First-principles data

* intermetallic Fe2PtNi5 in No. 65, ε_biax = +1% in the (001) plane: PBEsol volume 11.4 Å3/atom
* AgAlGeO4 in No. 5: PBEsol volume 14.2 Å3/atom
* n = 2 Ruddlesden–Popper O7Sr3Ti2, ε_biax = +1.5% in the (100) plane: MACE-MPA-0+D3(BJ) (machine-learned potential) volume 13.3 Å3/atom; vs measured: unstrained O7Sr3Ti2 (I4/mmm): volume = 12.92 Å³/atom (diffraction)
* C14H8S2 in No. 14: rVV10 volume 10.8 Å3/atom; vs measured: volume = 11.53 Å³/atom (293 K, diffraction)
* intermetallic Hf5RhRu4 in No. 123, ε_biax = -2% in the (001) plane: r2SCAN volume 16.4 Å3/atom
* O8SiZr3 in No. 121: rigid-ion Morse (force field) volume 10.9 Å3/atom
* Ba2NiAl in R3m: MACE-MPA-0 (machine-learned potential) volume 39.3 Å3/atom
* manganese iron germanide (MnFeGe2) in No. 123, ε_biax = -1.5% in the (100) plane: MACE-MPA-0 (machine-learned potential) volume 12.0 Å3/atom
* CsLaSTe in No. 160: r2SCAN volume 37.9 Å3/atom
* ytterbium manganese germanide (YbMn2Ge2) in No. 139: PET-OMat-S (machine-learned potential) (remark: not the ground state) volume 16.4 Å3/atom; vs measured: volume = 17.89 Å³/atom (diffraction)
* Pt4Ag3Sn in I4/mmm: r2SCAN+rVV10 volume 16.3 Å3/atom
* Mg3O8P2 in No. 64: PET-OMat-S (machine-learned potential) volume 10.2 Å3/atom; vs measured: Mg3O8P2 (P21/c): volume = 10.99 Å³/atom (diffraction)
* Nb2Mo3 in R-3m: PBEsol volume 16.1 Å3/atom
* scandium platinum phosphide (Sc2Pt8P) in No. 123, pressure: 3 GPa: MACE-MPA-0 (machine-learned potential) volume 15.7 Å3/atom
* Mg2InSbO6 in R3, -1% uniaxial strain along [0001]: PET-OMAD-S (machine-learned potential) volume 11.2 Å3/atom
* HgMg2SSe2 in No. 36: r2SCAN volume 26.0 Å3/atom
* intermetallic NbPt3 in No. 221, +1.5% [001] uniaxial strain: r2SCAN volume 15.7 Å3/atom; vs measured: unstrained NbPt3 (P21/m): volume = 15.35 Å³/atom (diffraction)
* PSc5Se4 in No. 87, -0.8% [100] uniaxial strain: MACE-MPA-0 (machine-learned potential) volume 20.1 Å3/atom
* STO in No. 99: rev-vdW-DF2 volume 12.1 Å3/atom; vs measured: SrTiO3 (Pm-3m): volume = 11.91 Å³/atom (diffraction)
* intermetallic Ni5Sn in No. 65: MACE-MPA-0 (machine-learned potential) volume 12.3 Å3/atom
* lanthanum nickel aluminum silicide (La2Ni4AlSi3) in No. 115: BEEF-vdW volume 16.7 Å3/atom
* HfTi2Zn2Al2 in Cm, Cm order with 50% unlike pairs: PBEsol volume 16.0 Å3/atom
* Cs2PdBi2 in Cmcm: PET-OMat-S (machine-learned potential) volume 43.5 Å3/atom
* intermetallic VSn2 in No. 70: PBEsol volume 19.6 Å3/atom; vs measured: volume = 20.24 Å³/atom (diffraction)